Simulation summary

With r2SCAN, we obtain for CuAl3 (P4/mmm) a phonon-limited resistivity at 300 K of 3.8 μΩ cm.
Calculations on beta-silicon carbide with r2SCAN yield an energy of formation of -0.36 eV/atom. Measurements on SiC (F-43m) find a formation enthalpy of -62.7 kJ/mol (3C, 298 K).
Calculations on lithium fluoride (LiF) (Fm-3m) (+1% biaxial strain in the (111) plane, other dimensions held) with GW (G0W0@PBE) yield a calculated smallest direct gap of 13.31 eV. Experimentally, unstrained LiF (Fm-3m) has a band gap of 14.0 eV.
Calculations on AuCd-type MoPt (+2.25% biaxial strain in the (010) plane, other dimensions held) with MEAM (force field) yield an energy relative to the unstrained cell of 25.15 meV/atom and a mean in-plane stress, positive in tension of 11.16 GPa.
Calculations on Al1 Ge1 H1 Pb1 (P3m1) with PET-OMAD-S (machine-learned potential) yield a lowest optical phonon at the zone centre (negative if imaginary) of 17.31 cm⁻¹.
With PBEsol, we obtain for H1 N1 Pb2 (R-3m) a volume of 16.8 Å³/atom.
With PBEsol, we obtain for zinc aluminate spinel (Fd-3m) (+1.6% uniaxial strain along [001]) an energy relative to the unstrained cell of 1.251 meV/atom and a uniaxial stress, positive in tension of 2.878 GPa.
Calculations on In1 Na1 Se2 (R-3m) (at 1 GPa) with PBEsol yield a volume of 23.3 Å³/atom. Measurements on In1 Na1 Se2 (R-3m) at ambient pressure find a volume of 23.79 Å³/atom (diffraction).
With LDA, we obtain for body-centered cubic barium a density of states within about 0.2 eV of the Fermi level of 0.988 states/eV per atom, a mean Fermi velocity of 4.487 10⁵ m/s, a Drude plasma energy (mean over directions) of 3.571 eV and a resistivity times mean free path, ρλ (mean over directions) of 19.99 10⁻¹⁶ Ω m².
Calculations on CsCl-type YIn with r2SCAN yield a density of states within about 0.2 eV of the Fermi level of 0.432 states/eV per atom and a mean Fermi velocity of 4.625 10⁵ m/s.
With PBEsol, we obtain for Al1 Co2 Nb1 (P4/mmm) (remark: without LO-TO splitting) a top optical phonon of 350 cm-1.
Calculations on B1 strontium telluride with PBE+D3 yield a volume of 36.8 Å³/atom.
With MACE-MPA-0 (machine-learned potential), we obtain for Ca1 Ni2 Si2 (I4/mmm) a volume of 15.5 Å³/atom.
With r2SCAN, we obtain for Al1 Ga1 Sb2 (P-4m2) (+2.4% biaxial strain in the (001) plane) a lattice constant a of 4.465 Å, a lattice constant c of 6.011 Å, a density of 4.716 g/cm³, a mean distance to the nearest neighbour of 2.690 Å, a shortest distance from Ga to its first shell of neighbours of 2.689 Å and a longest distance from Ga to its first shell of neighbours of 2.689 Å.
Calculations on Ag3 Ga1 (P-3m1) with PBEsol yield a resistivity times mean free path, ρλ (in the basal plane) of 8.084 10⁻¹⁶ Ω m² and a resistivity times mean free path, ρλ (along c) of 10.80 10⁻¹⁶ Ω m².
Calculations on Au1 In1 Pd1 Sn1 (P3m1) with SevenNet-0 (machine-learned potential) yield a lowest optical phonon at the zone centre (negative if imaginary) of 53.97 cm⁻¹.
With r2SCAN, we obtain for RhCu (Pmmn) a volume of 12.8 Å³/atom.
With PBEsol on HSE06 bands + SOC, we obtain for zinc-blende gallium phosphide (F-43m) (at 1 GPa) an electron mobility at 300 K (mean over directions) of 284.4 cm²/(V s) and a hole mobility at 300 K (mean over directions) of 245.2 cm²/(V s). Measurements on GaP (zincblende, F-43m) find an electron mobility of 200 cm²/(V s) (300 K, donor density about 1e15 cm-3). Measurements on GaP (zincblende, F-43m) at ambient pressure find a hole mobility of 150 cm²/(V s) (300 K).
With LDA, we obtain for B2 Ga1 N2 P1 (I-4m2) (remark: without LO-TO splitting) a top optical phonon of 941 cm-1.
With GLLB-SC, we obtain for marcasite-type FeSe2 (Pnnm) (+1% uniaxial strain along [001]) a calculated smallest direct gap of 1.591 eV.
Calculations on Mo1 Sb1 (P-6m2) with PBEsol yield an elastic Debye temperature of 360.7 K.
With PBE, we obtain for C54 titanium disilicide (Fddd) (at 4 GPa) a calculated band gap of 0.00 eV. Experimentally, TiSi2 (face-centred orthorhombic, Fddd) at ambient pressure has a band gap of 0 eV (a metal, no gap).
With r2SCAN, we obtain for Ag1 Cu1 Sn1 (F-43m) (on the lattice of AgCuAl) a density of states within about 0.2 eV of the Fermi level of 0.310 states/eV per atom, a mean Fermi velocity of 13.16 10⁵ m/s, a Drude plasma energy (mean over directions) of 9.206 eV and a resistivity times mean free path, ρλ (mean over directions) of 7.746 10⁻¹⁶ Ω m².
Calculations on rock-salt titanium carbide (-1.2% biaxial strain in the (001) plane) with GFN1-xTB (tight binding) yield an energy relative to the unstrained cell of 4.484 meV/atom and a mean in-plane stress, positive in tension of -6.410 GPa.